Calculated properties

With DFT (PBEsol), we obtain for Mo2RuNiSi2 [No. 160] a volume of 15.0 Å³ per atom.
Calculations on Ru6Cd5P [No. 71] with hybrid DFT (HSE06) (remark: doubtful) yield a volume of 16.2 Å³ per atom.
Calculations on ordered GaTe0.375Se0.625 [No. 156] (+4.5% (0001) biaxial strain) with rev-vdW-DF2 yield a volume of 28.8 Å³ per atom.
With r²SCAN+rVV10, we obtain for Ru2PtAgAl6 [No. 38] a volume of 14.2 Å³ per atom.
With SevenNet-l3i5 (machine-learned potential), we obtain for MoAu5 [No. 10] a volume of 18.0 Å³ per atom.
Calculations on MgZn3Hg2Te6 [No. 5] (-1.6% (001) biaxial strain) with hybrid DFT (HSE06) yield a volume of 31.3 Å³ per atom.
With DFT (PBEsol), we obtain for Co3Pd8 [No. 12] a volume of 13.6 Å³ per atom.
Calculations on Ga7N3As3Sb [Imm2] with PET-MAD-S 1.6 (machine-learned potential) yield a volume of 17.9 Å³ per atom.
Calculations on ordered Fe3Sn0.5Si0.5 [No. 123] (FM spin arrangement) with r²SCAN-L yield a volume of 12.2 Å³ per atom.
With DFT (r2SCAN), we obtain for Ta5Mn4Ni [No. 123] (P = 4 GPa) a volume of 14.0 Å³ per atom.
With DFT (r2SCAN), we obtain for BaSr2FeO5 [Immm] (spins alternating (001) planes) a volume of 14.6 Å³ per atom.
With MACE-MPA-0 (machine-learned potential), we obtain for MnAlB [No. 65] a volume of 11.1 Å³ per atom.
Calculations on PtAlIn [No. 129] (uniaxial strain ε = +0.75% along [100]) with DFT (r2SCAN) yield a volume of 19.5 Å³ per atom.
Calculations on Mo5Ge3 [No. 140] (uniaxial strain ε = +1.5% along [001]) with DFT (r2SCAN) yield a volume of 15.1 Å³ per atom.
Calculations on AuPbBi [No. 156] (+1% (0001) biaxial strain) with DFT (r2SCAN) yield a volume of 29.8 Å³ per atom.
Calculations on Zr2Hf4TaMoGe4 [No. 107] with N12 yield a volume of 18.1 Å³ per atom.
In experiments on unstrained Sc6WO12 (R-3), the volume is 11.64 Å³/atom (diffraction). Calculations on Sc6WO12 [No. 148] (+2.4% (0001) biaxial strain) with PET-OMAD-S+D3(BJ) (machine-learned potential) yield a volume of 11.3 Å³ per atom.
With DFT (r2SCAN), we obtain for ScHfTaO6 [P-31c] (-2.25% biaxial strain in the (0001) plane) a volume of 11.8 Å³ per atom.
As measured, VMo2S4 (C2/m) has a volume of 16.03 Å³/atom (diffraction). With PET-OMat-S (machine-learned potential), we obtain for VMo2S4 [No. 12] a volume of 16.1 Å³ per atom.
As measured, unstrained TiB (Pnma) has a volume of 10.67 Å³/atom (diffraction). Calculations on TiB [Pnma] (+1.2% biaxial strain in the (010) plane) with DFT (PBEsol) yield a volume of 10.6 Å³ per atom.
Experiment gives unstrained CoSn2 (I4/mcm) a volume of 18.42 Å³/atom (diffraction). Calculations on cobalt distannide (CoSn2) [No. 140] (uniaxial strain ε = +3% along [100]) with DFT (r2SCAN) yield a volume of 18.4 Å³ per atom.
Calculations on BeZnGe2As4 [No. 121] with optPBE-vdW yield a volume of 22.2 Å³ per atom.
Calculations on Ta3Ir3Cu4 [No. 156] with DFT (r2SCAN) yield a volume of 14.6 Å³ per atom.
Calculations on BeTl2GeTe4 [No. 42] with PET-OMat-S (machine-learned potential) yield a volume of 30.8 Å³ per atom.